First-principles data

tetragonal Co2PtNi2Al5 (P4mm), neutral point defect Pt_Co (site 2 of 2), 40-atom simulation cell, with respect to the elemental phases | r2SCAN+rVV10 (remark: doubtful: it includes the strain energy of another functional's geometry) | energy of formation: -1.2 eV
V3C (Cmcm) | DFT-PBEsol | DOS near EF (about ±0.2 eV): 0.529 states/eV per atom | Hill shear modulus: 143.5 GPa | E_Hill: 364.5 GPa | Poisson's ratio (Voigt–Reuss–Hill average): 0.270 | aggregate compressional wave velocity VP: 8.365 km s⁻¹ | transverse sound velocity vt of the polycrystalline aggregate: 4.695 km s⁻¹
MgW4Ir5 (P4/mmm), (110) surface, 3.9 Å film | HISS | DOS near EF (about ±0.2 eV): 0.718 states/eV per atom
tetragonal SrRhAl4Si2 (P4/mmm), point defect Ag_Rh, 12.5% Ag doping | DFT-PBEsol | DOS near EF (about ±0.4 eV): 0.259 states/eV per atom
monoclinic PdPtNi2Si2 (P21/m) | MACE-MPA-0 (machine-learned potential) | θD^el: 307.0 K
orthorhombic Hf2ZrNbN4 (Pmm2), point defect Mo_Nb, 1 out of 4 | DFT-r2SCAN | a: 3.190 Å | b lattice parameter: 4.509 Å | c: 6.403 Å | average of the 6 shortest interatomic distances from the doping site: 2.290 Å | relative change in volume per atom: -0.194 %
cubic V6WGe (Pm-3), point defect Mn_W, 1 out of 4 | HISS | DOS near EF (about ±0.4 eV): 0.527 states/eV per atom
monoclinic Rb2HOBr (P21/m), (010) face, 8.8 Å slab | PBEsol+D3(BJ) | ionization potential (IP): 4.8 eV
Cu2FeSnS4 (P-42m) | DFT-HSE06 | total magnetic moment per atom: 0.5 μB/atom
tetragonal GdPd2O4 (I41/a), neutral point defect B_i, 28-site supercell | DFT-r2SCAN | DOS near EF (about ±0.4 eV): 0.165 states/eV per atom | spin polarisation of the electronic states near the Fermi level: -16.15 % | total magnetic moment per cell: 28.93 μB | highest spin magnetic moment among all atomic sites: 6.923 μB
Cr3GaC2 (P63/mmc), neutral Ga-on-Cr antisite (6-fold site), 48-atom cell | DFT-r2SCAN | DOS near EF (about ±0.4 eV): 0.450 states/eV per atom | spin polarisation of the electronic states near the Fermi level: 48.57 % | total magnetic moment per cell: 40.65 μB | highest spin magnetic moment among all atomic sites: 2.011 μB
monoclinic CoC6N6H8O2 (C2/m), neutral point defect Vac_H (site 2 of 3), 46-site supercell | HSEsol | calculated energy gap between occupied and unoccupied states: 2.134 eV | total magnetic moment per cell: 7 μB | highest spin magnetic moment among all atomic sites: 2.982 μB
tetragonal MgMn2Te4 (I41/amd), neutral point defect Vac_Mg, 28-site supercell | DFT-r2SCAN | mean radial displacement of the defect's first coordination shell (positive outward): -0.031 Å | maximum change in position of a host atom: 0.060 Å
Na3Ba3SbBi2 (P-62m) | DFT-r2SCAN | cell volume per atom: 37 Å3/atom
V5Mo2, film, in (100) orientation,, film thickness ~9 Å, {332}-oriented with respect to the parent cubic axes, Cr in place of the outermost V | HISS | DOS near EF (about ±0.2 eV): 0.608 states/eV per atom
VCdI4, neutral vanadium antisite on the I site (next to 1 Cd and 2 V) in a sheet, 36-site supercell | DFT-HSE06 (remark: doubtful) | ionization potential (IP): 5.4 eV
MgSc2B6, film, in (10-10) orientation,, approximately 14 Å in thickness, {11-20}-oriented with respect to the parent hexagonal axes | DFT-HSE06 | calculated energy gap: 0.0 eV
orthorhombic SmFeO3 (Pnma) | DFT-PBEsol | formation enthalpy: -2.3 eV/atom; vs experiment: formation enthalpy -1355 kJ/mol (298.15 K, solid-state electrochemical cells and DSC)
Rb2PdF3Cl (Amm2), (110) surface, 3.5 Å film | DFT-r2SCAN | CBM depth below vacuum: 2.8 eV
rhombohedral MgCdZn5O7 (R3m), neutral point defect Cu_i, 42-atom simulation cell, with respect to the elemental phases | r2SCAN+D3(BJ)-ATM | energy of formation: 2.4 eV
monoclinic La3Ru2Cu4 (C2/m), (110) face, 7.8 Å slab | DFT-HSE06 (remark: doubtful: it includes the strain energy of another functional's geometry) | γ_surf: 0.9 J m-2
orthorhombic AgCu2AuSn2 (Cmcm) | HISS | DOS near EF (about ±0.4 eV): 0.253 states/eV per atom
tetragonal FrNa2SbS4 (I-42m), (100) face, 3.7 Å slab | DFT-r2SCAN | CBM depth below vacuum: 3.1 eV
tetragonal Hf5Co4Pd (P4/mmm) | r2SCAN+rVV10 | total magnetic moment per atom: 0.4 μB/atom